Calculations on tetragonal zirconium silicon sulfide (space group P4/nmm) (+0.8% uniaxial deformation along [100]) with PET-MAD-S 1.6 (machine-learned potential) yield a strain energy per atom of 0.664 meV per atom and a σ_uniaxial (tensile > 0) of 1.515 GPa.
Calculations on rhombohedral Ge₃Si (space group R3̄m) (+1.5% (0001) biaxial strain, out-of-plane dimension fixed) with HSEsol yield a computed direct gap Eg,dir of 0.648 eV.
With PBEsol+D3, we obtain for rhombohedral MgZnO₂ (space group R3̄m) a computed band gap Eg of 2.43 eV. Measurements on Mg0.5Zn0.5O (alloy) find a band gap of 4.5 eV (film, metastable solid solution).
Calculations on rhombohedral TlLuTe₂ (space group R3̄m) with GGA-PBE yield an atomic volume of 34.2 Å^3/atom.
Calculations on orthorhombic Sn₄S₃Se (space group Imm2) ([100] axis strained by -3%, remaining dimensions unchanged) with rev-vdW-DF2 yield a mean nearest-neighbor separation of 2.648 Å, a d_min(S–first shell) of 2.615 Å and a d_max from S to its first coordination shell of 2.905 Å.
Calculations on trigonal InGa₇P₈ (space group P3m1) with DFT-LDA yield an average electron effective mass of 0.18 m_e.
With GGA-PBEsol, we obtain for PbHfO2S (space group P4/mmm) an atomic volume of 17.2 Å^3/atom.
With r²SCAN+D3(BJ), we obtain for monoclinic titanium tetrabromide (space group C2/c) ((001) in-plane biaxial strain of +2.4%) a computed band gap Eg of 2.02 eV.
With GGA-PBEsol, we obtain for cubic zirconia a formation energy from the elements of -3.51 eV/atom. Experiment gives ZrO2 (monoclinic, P21/c) a formation enthalpy of -258.1 kcal/mol.
With GGA-PBEsol, we obtain for AgCu3O2 (space group Cmce) (-1% uniaxial strain along [100]) a computed band gap Eg of 0.43 eV.
With GGA-PBE, we obtain for trigonal Fe₆Al₂SnSi₃ (space group P3m1) a magnetization M of 0.68 μB/atom.
With GGA-PBEsol, we obtain for Hf3ZrO8 (space group I-42m) (-3% uniaxial strain along [001], other dimensions held) a strain energy per atom of 11.92 meV per atom and a σ_uniaxial (tensile > 0) of -11.90 GPa.
With GGA-PBE, we obtain for orthorhombic Y₄Al₄Ge₃Si (space group Amm2) ((001) in-plane biaxial strain of +2%) a DOS within ~0.4 eV of EF of 0.315 states/eV per atom.
With GGA-PBE, we obtain for a nanosheet of HfZrMoSe₆ a workfunction of 5.29 eV.
With GW (G0W0@PBEsol), we obtain for hexagonal boron nitride (space group P6̄m2) ((0001) in-plane biaxial strain of -1%) a computed band gap Eg of 6.03 eV. As measured, unstrained BN (P-6m2) has an optical gap of 6.04 eV (deep-UV cryogenic micro-photoluminescence of the exciton).
Calculations on L12 Pt₃Ga (+1.5% uniaxial deformation along [001]) with PBEsol+SOC yield a computed band gap Eg of 0.00 eV.
With GGA-PBEsol, we obtain for orthorhombic Sc₅InN₆ (space group Cmmm) ((001) in-plane biaxial strain of -2%) an atomic volume of 11.1 Å^3/atom.
With PBE+D3(BJ), we obtain for cubic aluminum antimonide (space group F4̄3m) (-0.8% uniaxial deformation along [110]) an atomic volume of 29.1 Å^3/atom. In experiments on unstrained AlSb (F-43m), the volume is 28.86 Å³/atom (diffraction).
With GFN1-xTB (tight binding), we obtain for 2H-SiC (space group P63mc) (-2% biaxial strain in the (11-20) plane) a lowest zone-center optical phonon frequency (negative if imaginary) of 226.9 cm⁻¹.
With GGA-PBE, we obtain for trigonal W₂Se₃Te (space group P3m1) a computed band gap Eg of 0.73 eV.
With r²SCAN+D3(BJ), we obtain for tetragonal BST50 (space group P4/mmm) (+0.5% uniaxial deformation along [001]) (remark: doubtful) a directionally averaged hole effective mass (harmonic mean) of 1.202 m_e.
With GGA-PBEsol, we obtain for rhombohedral PtNi₃Al₄ (space group R3) (remark: doubtful) a DOS within ~0.2 eV of EF of 0.258 states/eV per atom.
With rev-vdW-DF2, we obtain for trigonal VGe₂Sb (space group P3m1) (under 4 GPa pressure) a DOS within ~0.4 eV of EF of 0.722 states/eV per atom.
With GGA-PBEsol, we obtain for tetragonal SrPbZr₂O₆ (space group I4̄2m) (remark: doubtful) a directionally averaged hole effective mass (harmonic mean) of 1.627 m_e.